Q: What does an estimate of Ce³⁺'s light (PBEsol ΔSCF and a learned potential's force constants) give for Gd<sub>2</sub>LuMg<sub>2</sub>NO<sub>11</sub>Si<sub>3</sub> in I-4?
A: The estimated Stokes shift for trivalent cerium is 0.35 eV and the predicted full width at half maximum of each of the two Ce³⁺ emission sub-bands at 300 K is 260 meV.

Task: estimate the r²SCAN result for L10 NiCu in P4/mmm.
Answer: crystal elongation from the Wulff construction 1, flatness of the minimum-surface-energy crystal shape 1.01, ⟨γ⟩_Wulff 1.91 J/m2, energy of formation for a particle 5 nanometres in size 0.248 eV atom⁻¹ and sphericity of the equilibrium crystal shape 0.93

Q: What does r²SCAN give for NaNiO<sub>4</sub>V in Imma?
A: The net magnetic moment μ is 0.00 μB/atom.

Task: estimate the r2SCAN+rVV10 result for Bi<sub>3</sub>La<sub>4</sub>Te in I4/mmm.
Answer: calculated energy band gap 0.00 eV

Task: estimate the r2SCAN+rVV10 result for S<sub>4</sub>SiSr<sub>2</sub> in P2<sub>1</sub>/m.
Answer: ρ<sub>calc</sub> 3.26 g/cc and cohesion energy 4.84 eV atom⁻¹
As measured, it has a density of 3.18 g/cm³ (monoclinic, direct density measurement).

Task: estimate the r²SCAN result for K<sub>2</sub>N<sub>4</sub>TeZr<sub>3</sub> in P4/nmm.
Answer: B<sub>0</sub> 75 GPa

Q: What does HSE give for AlGeO<sub>5</sub>Y in Pbam?
A: The Heyd–Scuseria–Ernzerhof (HSE06) bulk modulus B is 197 GPa, the elastic shear modulus μ at the HSE06 level is 107 GPa and the modulus of elasticity (HSE06) is 273 GPa.

Q: What does HSE give for B<sub>2</sub>MgS<sub>4</sub> in P4<sub>2</sub>/m?
A: The calculated smallest valence-to-conduction band separation at the same k-point is 3.76 eV.

Task: estimate the r2SCAN with spin-orbit coupling result for F<sub>4</sub>S<sub>3</sub>Zn<sub>5</sub> in C222<sub>1</sub>.
Answer: Rashba character of the spin texture around the conduction band minimum in r²SCAN 0.00 % and valence-band-edge valley splitting calculated with r²SCAN 0.000 meV

Q: What does r2SCAN+rVV10 give for CsN<sub>10</sub>Sr<sub>5</sub> in P4/nmm?
A: The net magnetic moment μ is 0.01 μB/atom.

Task: estimate the r²SCAN result for a (102) slab of Ir<sub>2</sub>PTb in P2<sub>1</sub>/c.
Answer: E<sub>vac</sub> − E<sub>F</sub> 3.98 eV

Task: estimate the r²SCAN result for LuInZr2N2 in P63/mmc.
Answer: ΔE<sub>f</sub> -1.47 eV atom⁻¹

Q: What does r2SCAN+U give for AlCaMnO<sub>4</sub> in Pc?
A: The ρ<sub>calc</sub> is 4.39 g/cc.

Task: estimate the r²SCAN result for SSe<sub>2</sub>Ti in P2<sub>1</sub>/m.
Answer: ρ<sub>calc</sub> 4.35 g/cc, E<sub>hull</sub> (compound itself excluded from the hull) 42 meV atom⁻¹ and cohesion energy 4.18 eV atom⁻¹

Task: estimate the r2SCAN+rVV10 result for O<sub>28</sub>PaS<sub>4</sub>TcTe<sub>6</sub> in P1.
Answer: ΔE<sub>f</sub> -1.47 eV atom⁻¹

Q: What does r²SCAN give for CoRuTe<sub>4</sub> in P2<sub>1</sub>/c (non-spin-polarized)?
A: The calculated energy band gap is 0.00 eV.

Task: estimate the HSE06, as a correction to r2SCAN+rVV10 result for a (100) slab of FHInN in P2<sub>1</sub>.
Answer: IP (HSE06, most stable facet) 7.55 eV and HSE06 electron affinity 4.63 eV

Task: estimate the r²SCAN result for IrO<sub>4</sub>V in Cmmm.
Answer: shear modulus 109 GPa and Young's modulus 288 GPa

Q: What does r2SCAN+rVV10 give for Cd<sub>2</sub>Mg<sub>3</sub>Sc<sub>10</sub>Se<sub>3</sub>Te<sub>21</sub>Zr<sub>2</sub> in P3m1 (non-spin-polarized)?
A: The ρ<sub>calc</sub> is 5.04 g/cc and the cohesion energy is 4.24 eV atom⁻¹.

Task: estimate the r²SCAN result for AsCo<sub>3</sub> in Cmcm (remark: the magnetic order is undecided).
Answer: largest site-resolved magnetic moment 1.72 μB, saturation magnetization 0.00 T, absolute DOS spin polarization at E<sub>F</sub> 0.00 % and ferromagnetic stabilization energy relative to the lowest competing magnetic order -1 meV per magnetic atom

Q: What does r2SCANh give for Ge<sub>51</sub>Pb in P1?
A: The calculated energy band gap is 0.76 eV.

Q: What does r²SCAN give for ZrSi2 in Cmcm?
A: The shear modulus is 101 GPa and the Young's modulus is 241 GPa.
In the lab, it shows a Young's modulus of 268 GPa (293 K).

Task: estimate the r²SCAN result for a (010) slab of Al<sub>12</sub>CdO<sub>24</sub>Sn<sub>5</sub> in Pm (remark: perhaps lowered by a distortion).
Answer: E<sub>surf</sub> 0.98 J/m2

Task: estimate the r2SCAN+rVV10 result for SbSrZr in P4/nmm (remark: the magnetic order is undecided).
Answer: net magnetic moment μ 0.00 μB/atom

Task: estimate the r²SCAN result for BaGeRu<sub>2</sub>Sc<sub>3</sub> in P4/nmm.
Answer: ΔE<sub>f</sub> -0.69 eV atom⁻¹

Q: What does r2SCAN+U+rVV10 give for a (310) slab of CuO<sub>4</sub>Y<sub>2</sub> in Cmce?
A: The E<sub>surf</sub> is 1.52 J/m2.

Task: estimate the r2SCAN+U result for GeMo<sub>2</sub>O<sub>5</sub> in C2/c.
Answer: largest site-resolved magnetic moment 1.57 μB, saturation magnetization 0.00 T and ferromagnetic stabilization energy relative to the lowest competing magnetic order -248 meV per magnetic atom

Task: estimate the r²SCAN result for Ag<sub>3</sub>Au<sub>5</sub>Pt<sub>4</sub> in Cm.
Answer: B<sub>0</sub> 176 GPa

Q: What does r2SCAN+rVV10 give for Rb2Sc6Te9 in P63/mcm?
A: The B<sub>0</sub> is 34 GPa.

Task: estimate the r2SCAN+U result for O<sub>16</sub>SiV<sub>3</sub>Y<sub>4</sub> in Cm.
Answer: ρ<sub>calc</sub> 4.17 g/cc, E<sub>hull</sub> (compound itself excluded from the hull) 48 meV atom⁻¹ and density of states at the Fermi level 0.07 per eV per atom

Q: What does r²SCAN give for He<sub>i</sub> in C<sub>4</sub>Sn<sub>2</sub>Ta<sub>5</sub> in P-3m1?
A: The binding energy for single-He insertion is -0.34 eV, the lattice volume expansion due to a single helium interstitial is 65.4 Å³ and the change in total magnetic moment of the cell on adding one He atom is 0.00 μB.

Task: estimate the GGA-PBEsol result for Dy<sub>5</sub>In<sub>2</sub>Ir<sub>2</sub>Lu<sub>3</sub> in F-43m.
Answer: ΔE<sub>f</sub> -0.58 eV atom⁻¹